Simulation summary

* MoCo in P4/mmm, -1% biaxial strain in the (001) plane: r²SCAN lattice constant a 2.599 Å, lattice constant c 3.707 Å, density 10.27 g/cm³, mean distance to the nearest neighbour 2.599 Å, shortest distance from Mo to its first shell of neighbours 2.599 Å, longest distance from Mo to its first shell of neighbours 2.610 Å
* YbHgSn in P6$_3$mc, (0001)-plane biaxial strain: +2%: r2SCAN+SOC energy relative to the unstrained cell 8.584 meV/atom, mean in-plane stress, positive in tension 2.467 GPa
* γ-TeO$_2$: MS0 volume 16 Å³/atom; vs measured: volume 15.23 Å³/atom (diffraction)
* ordered Mg$_{0.2}$Cd$_{0.4}$Hg$_{0.4}$S in R3m: PET-OMat-S (machine-learned potential) (remark: without LO-TO splitting) highest zone-center phonon frequency 342 cm-1
* CaZnSi in I41md: HISS bulk modulus 60 GPa
* NbPt$_2$ in Immm: PET-OMat-S (machine-learned potential) (remark: without LO-TO splitting) highest zone-center phonon frequency 185 cm-1
* YVO$_4$ in I4$_1$/amd, -4.5% biaxial strain parallel to (001), zero out-of-plane strain: HSE theoretical band gap 4.6 eV; vs measured: unstrained YVO4 (I41/amd): band gap 3.8 eV
* Sn$_3$Si$_2$Ge in Imm2, (001)-plane biaxial strain: -1.5%: PBE0-1/3 (remark: without LO-TO splitting) highest zone-center phonon frequency 411 cm-1
* MgLi$_2$SiSSe$_3$ in Cm: r²SCAN volume 22 Å³/atom
* ordered GaP$_{0.75}$As$_{0.25}$ in P3m1: PBEsol+D3(BJ) theoretical smallest direct gap 0.998 eV
* ordered TlGaSe$_{1.5}$Te$_{0.5}$ in R3m, (0001)-plane biaxial strain: +2.4%: optB88-vdW theoretical band gap 0.2 eV
* LaGa$_3$Al$_2$ in P$\bar{3}$m1: GGA-PBEsol elastic Debye temperature 326.5 K
* La$_2$BiSb$_2$ in Immm: GGA-PBEsol density of states within about 0.2 eV of the Fermi level 0.586 states/eV per atom, shear modulus (Hill average) 30.33 GPa, Young's modulus (Hill average) 77.92 GPa, Poisson's ratio (Hill average) 0.284, longitudinal speed of sound in a polycrystal 3.569 km/s, transverse speed of sound in a polycrystal 1.959 km/s
* ScSeH in P$\bar{6}$m2: PBE0 bulk modulus 101 GPa
* ordered Ca$_2$ZnSb$_{0.5}$As$_{0.5}$Bi in Cm: DFT-LDA (remark: doubtful: the gap is so narrow that the bands may be crossed or inverted) theoretical band gap 0.1 eV
* LuMnNO in P4/mmm: HSE (remark: not the ground state) largest spin moment on one atom 4.417 μB
* Na2ZnSiS2Se2 in Fmm2: DFT-LDA theoretical band gap 0.9 eV
* TiSi2-type RuAl$_2$, +1% biaxial strain parallel to (100), zero out-of-plane strain: rev-vdW-DF2 lowest optical phonon at the zone centre (negative if imaginary) 124.6 cm⁻¹
* RhSn$_2$ in I4/mcm, (001)-plane biaxial strain: +1%: WC density of states within about 0.2 eV of the Fermi level 0.409 states/eV per atom
* Mg$_2$Zn$_5$Te$_7$ in R3m: r²SCAN formation energy -0.7 eV/atom
* Ta$_4$CN in P$\bar{3}$m1: BEEF-vdW lowest optical phonon at the zone centre (negative if imaginary) 70.17 cm⁻¹
* MgBe$_4$S$_2$Se$_3$ in Imm2: r²SCAN (remark: doubtful) hole mass (harmonic mean over directions) 0.651 m_e
* ordered Mg$_{0.4}$Cd$_{0.6}$S in R3m, 2 GPa: r²SCAN (remark: without LO-TO splitting) highest zone-center phonon frequency 407 cm-1
* Cd2HgIn3Sb3S3 in Cm: GGA-PBEsol formation energy -0.2 eV/atom
* ordered Hf$_{0.5}$Ti$_{0.5}$GeSi in C2: OFR2 (remark: doubtful: it includes the strain energy of another functional's geometry) formation energy -0.4 eV/atom
* InAlP2 in I-42d, -3% biaxial strain in the (001) plane: LAK volume 23 Å³/atom
* TlInSeCl$_6$ in I$\bar{4}$: r²SCAN theoretical smallest direct gap 2.550 eV
* ZrTiCu in P4/mmm: GGA-PBEsol bulk modulus 126 GPa
* In$_5$Ga$_2$N$_7$ in I$\bar{4}$m2: PET-OMAD-S (machine-learned potential) elastic constant C44 82.68 GPa, Poisson's ratio (Hill average) 0.319, Vickers hardness (empirical estimate) 8.838 GPa, longitudinal speed of sound in a polycrystal 5.708 km/s, transverse speed of sound in a polycrystal 2.944 km/s, elastic Debye temperature 404.8 K
* In$_2$NP in P3m1, 0.5 GPa: r²SCAN (remark: without LO-TO splitting) highest zone-center phonon frequency 543 cm-1
* Ti4Ru in I4/m: WC density of states within about 0.2 eV of the Fermi level 1.358 states/eV per atom
* CsInF$_2$Cl$_2$ in P4/mmm: mBJ onset of strong absorption (10 per μm) 7.114 eV, reflectance at 589 nm 4.276 %, refractive index at 589 nm 1.521, extinction coefficient at 589 nm 0.000, refractive index at 193 nm 1.759, extinction coefficient at 193 nm 0.068